Task: estimate the r²SCAN+rVV10 result for Sn<sub>2</sub>BiSbS<sub>5</sub> in R3m.
Answer: density 5.215 g/cm³, mean distance to the nearest neighbour 2.702 Å, lattice constant a 3.944 Å, lattice constant c 51.65 Å and mean distance from the S site to its first shell of neighbours 2.848 Å

Task: estimate the r2SCAN meta-GGA result for AlB<sub>2</sub>P<sub>2</sub>Sb in P3m1.
Answer: density 3.825 g/cm³, mean distance to the nearest neighbour 2.129 Å, lattice constant a 3.604 Å, lattice constant c 8.968 Å and mean distance from the Al site to its 4 nearest neighbours 2.305 Å

Q: What does DFT (PBEsol) give for Cd<sub>5</sub>Mn<sub>3</sub>Se<sub>4</sub>Te<sub>4</sub> in R3m (remark: not the ground state)?
A: The density is 5.450 g/cm³, the mean distance to the nearest neighbour is 2.643 Å, the lattice constant a is 4.382 Å, the lattice constant c is 85.36 Å and the mean distance from the Mn site to its 4 nearest neighbours is 2.629 Å.

Task: estimate the r2SCAN meta-GGA result for HfAuAl in P-6m2.
Answer: density 12.44 g/cm³, mean distance to the nearest neighbour 2.699 Å, lattice constant a 4.411 Å, lattice constant c 3.188 Å and shortest distance from Au to another atom 2.547 Å

Task: estimate the HSE06 hybrid DFT result for Be2SnZn2S5 in Imm2.
Answer: density 3.708 g/cm³, mean distance to the nearest neighbour 2.235 Å, lattice constant a 3.670 Å, lattice constant b 20.84 Å, lattice constant c 5.010 Å and mean distance from the S site to its first shell of neighbours 2.303 Å

Q: What does r2SCAN meta-GGA give for Mg2SiO4 in Imma?
A: The density is 3.476 g/cm³, the mean distance to the nearest neighbour is 1.840 Å, the lattice constant a is 5.637 Å, the lattice constant b is 5.769 Å, the lattice constant c is 8.268 Å and the mean distance from the Si site to its 6 nearest neighbours is 1.828 Å.
Experiment gives Mg2SiO4 (forsterite, Pnma) a density of 3.2 g/cm³.

Q: What does r2SCAN meta-GGA give for BaSrCo<sub>2</sub>Ga<sub>2</sub>Sn<sub>4</sub> in Amm2?
A: The density is 6.839 g/cm³, the mean distance to the nearest neighbour is 2.613 Å, the lattice constant a is 6.590 Å, the lattice constant b is 6.585 Å, the lattice constant c is 10.71 Å and the mean distance from the Co site to its 5 nearest neighbours is 2.500 Å.

Q: What does DFT (PBEsol) give for ThSi2-type erbium disilicide?
A: The density is 6.839 g/cm³, the mean distance to the nearest neighbour is 2.533 Å, the lattice constant a is 3.959 Å, the lattice constant c is 13.85 Å and the mean distance from the Er site to its 12 nearest neighbours is 3.032 Å.
Experiment gives ErSi2 (I41/amd) a = 3.937, c = 13.616 Å. Experiment gives ErSi2 (P6/mmm) a density of 7.31 g/cm³ (X-ray density).

Q: What does r2SCAN meta-GGA give for chalcopyrite magnesium silicon nitride in I-42d?
A: The density is 3.167 g/cm³, the mean distance to the nearest neighbour is 1.835 Å, the lattice constant a is 4.588 Å, the lattice constant c is 8.013 Å and the mean distance from the N site to its 2 nearest neighbours is 1.750 Å.
As measured, MgSiN2 (Pna21) has a density of 3.12 g/cm³ (X-ray density, X-ray powder diffraction).

Q: What does DFT (PBEsol) give for Hg5S4Te in I-4m2?
A: The density is 7.729 g/cm³, the mean distance to the nearest neighbour is 2.579 Å, the lattice constant a is 4.260 Å, the lattice constant c is 29.81 Å and the mean distance from the Hg site to its 4 nearest neighbours is 2.602 Å.

Q: What does HSE06 hybrid DFT give for BaMgH<sub>2</sub>O<sub>2</sub>At<sub>2</sub> in Cm?
A: The density is 5.173 g/cm³, the mean distance to the nearest neighbour is 1.787 Å, the lattice constant a is 13.96 Å, the lattice constant b is 4.317 Å, the lattice constant c is 6.876 Å and the β of the conventional cell is 107.5 °.

Task: estimate the r2SCAN meta-GGA result for Ag<sub>2</sub>ZnSiSe<sub>3</sub>S in P1.
Answer: density 5.186 g/cm³, mean distance to the nearest neighbour 2.323 Å, lattice constant a 5.843 Å, lattice constant b 5.976 Å, lattice constant c 6.736 Å and mean distance from Se to its 4 nearest neighbours 2.525 Å

Q: What does r2SCAN meta-GGA give for quaternary Heusler MnCoNiSn?
A: The density is 8.791 g/cm³, the mean distance to the nearest neighbour is 2.614 Å, the lattice constant a is 6.038 Å and the mean distance from the Sn site to its 8 nearest neighbours is 2.614 Å.

Task: estimate the HSE06 hybrid DFT result for Li<sub>3</sub>Ag<sub>3</sub>In<sub>2</sub>Al<sub>4</sub>Se<sub>12</sub> in I-4.
Answer: density 4.504 g/cm³, mean distance to the nearest neighbour 2.468 Å, lattice constant a 5.983 Å, lattice constant c 33.56 Å, mean distance from Ag to its 4 nearest neighbours 2.674 Å and mean distance from Li to its 4 nearest neighbours 2.558 Å

Q: What does r2SCAN meta-GGA give for CsIrS2 in R-3m?
A: The density is 6.239 g/cm³, the mean distance to the nearest neighbour is 2.616 Å, the lattice constant a is 3.723 Å, the lattice constant c is 25.90 Å and the mean distance from the Cs site to its first shell of neighbours is 3.209 Å.

Q: What does HSE06 hybrid DFT give for AlGa<sub>3</sub>SnAs<sub>2</sub>Se in Cm?
A: The density is 4.851 g/cm³, the mean distance to the nearest neighbour is 2.500 Å, the lattice constant a is 8.238 Å, the lattice constant b is 8.233 Å, the lattice constant c is 7.165 Å and the β of the conventional cell is 124.7 °.

Q: What does r2SCAN meta-GGA give for Hf<sub>3</sub>ZrMo<sub>6</sub>Cr<sub>2</sub> in R3m?
A: The density is 10.52 g/cm³, the mean distance to the nearest neighbour is 2.754 Å, the lattice constant a is 5.305 Å, the lattice constant c is 25.38 Å, the mean distance from Hf to its 16 nearest neighbours is 3.119 Å and the mean distance from Zr to its 16 nearest neighbours is 3.124 Å.

Q: What does r2SCAN meta-GGA give for CuSnBi in F-43m?
A: The density is 8.917 g/cm³, the mean distance to the nearest neighbour is 2.871 Å, the lattice constant a is 6.630 Å and the mean distance from the Cu site to its 8 nearest neighbours is 2.871 Å.

Q: What does r2SCAN meta-GGA give for ordered Sn<sub>0.75</sub>Ge<sub>0.25</sub> in P-4m2?
A: The density is 5.554 g/cm³, the mean distance to the nearest neighbour is 2.723 Å, the mean distance from Ge to its 4 nearest neighbours is 2.693 Å and the mean distance from Sn to its 4 nearest neighbours is 2.772 Å.

Q: What does r2SCAN meta-GGA give for Lu<sub>2</sub>Rh<sub>3</sub>Ge in R-3m?
A: The density is 11.88 g/cm³, the mean distance to the nearest neighbour is 2.629 Å, the lattice constant a is 5.507 Å, the lattice constant c is 11.67 Å and the mean distance from the Lu site to its 16 nearest neighbours is 3.123 Å.

Task: estimate the r²SCAN+D3(BJ) result for AuSH in P-1.
Answer: density 6.714 g/cm³, mean distance to the nearest neighbour 1.790 Å, lattice constant a 3.492 Å, lattice constant b 6.147 Å, lattice constant c 6.237 Å and mean distance from the S site to its 3 nearest neighbours 2.341 Å

Task: estimate the r2SCAN meta-GGA result for TiPtAu<sub>2</sub> in P4/mmm.
Answer: density 16.03 g/cm³, mean distance to the nearest neighbour 2.846 Å, lattice constant a 4.076 Å and mean distance from the Au site to its 12 nearest neighbours 2.858 Å

Q: What does r2SCAN meta-GGA give for NbPt<sub>2</sub>Ni in I-4m2?
A: The density is 15.44 g/cm³, the mean distance to the nearest neighbour is 2.713 Å, the lattice constant a is 3.836 Å, the lattice constant c is 7.919 Å and the mean distance from the Nb site to its 12 nearest neighbours is 2.742 Å.

Task: estimate the r2SCAN meta-GGA result for InGaBi2 in P3m1.
Answer: density 7.087 g/cm³, mean distance to the nearest neighbour 2.801 Å, lattice constant a 4.621 Å, lattice constant c 7.634 Å and mean distance from the Bi site to its 4 nearest neighbours 2.842 Å